First-principles data

1. ordered Sn₀.₇₅Ge₀.₂₅Se₂ (P2/m, no. 10), nanosheet, layer number N = 1: revPBE+D3(BJ) (remark: doubtful: it includes the strain energy of another functional's geometry) formation energy -0.18 eV per atom
2. Li3Sc (Pm-3m): GGA-PBE formation energy 0.26 eV per atom
3. VReSi₄ (C2/m, no. 12): GGA-PBE (remark: doubtful: it includes the strain energy of another functional's geometry) formation energy -0.43 eV per atom
4. Sn₂PbGe₅Te₂Se₆ (Cm, no. 8): r²SCAN+rVV10 (remark: doubtful: it includes the strain energy of another functional's geometry) formation energy -0.23 eV per atom
5. Bi2S3 (C2/m): LDA (remark: doubtful: it includes the strain energy of another functional's geometry) formation energy -0.38 eV per atom; vs experiment: Bi2S3 (Pnma): formation enthalpy -143 kJ/mol, or -0.296 eV/atom (298 K)
6. In₂AlAs₂Sb (Imm2, no. 44): SevenNet-l3i5 (machine-learned potential) formation energy -0.23 eV per atom
7. CoNiGeSi (Pmm2, no. 25): r²SCAN formation energy -0.17 eV per atom
8. ordered In₀.₂Ga₀.₂Al₀.₆P₀.₄As₀.₆ (Cm, no. 8): MACE-MPA-0 (machine-learned potential) formation energy -0.44 eV per atom
9. SnSi₂Ge₃ (I-4m2, no. 119): GGA-PBE formation energy 0.08 eV per atom
10. In₄Ga₂P₃As₃ (P3m1, no. 156): PET-MAD-S 1.6+D3(BJ) (machine-learned potential) formation energy -0.37 eV per atom
11. In₂GaNAs₂ (Imm2, no. 44): PET-OMAD-S (machine-learned potential) formation energy -0.05 eV per atom
12. K2GeF6 (P-3m1): PET-MAD-S 1.6 (machine-learned potential) formation energy -3.02 eV per atom; vs experiment: formation enthalpy -2603 kJ/mol (298 K)
13. ordered AgTiSi₀.₅Ge₀.₅ (Pmn2₁, no. 31): LDA (remark: doubtful: it includes the strain energy of another functional's geometry) formation energy -0.31 eV per atom
14. KF (Fm-3m): SevenNet-l3i5+D3(BJ) (machine-learned potential) formation energy -2.87 eV per atom; vs experiment: formation enthalpy -567 kJ/mol (298.15 K, National Bureau of Standards evaluated thermochemical data)
15. Sn2Si2S4TeSe3, sheet: vdW-DF-C09 (remark: doubtful: it includes the strain energy of another functional's geometry) formation energy -0.33 eV per atom
16. 3R-TaS₂ (R3m, no. 160): PBE+D3(BJ) formation energy -1.17 eV per atom; vs experiment: TaS2 (hexagonal): formation enthalpy -354 kJ/mol (298 K)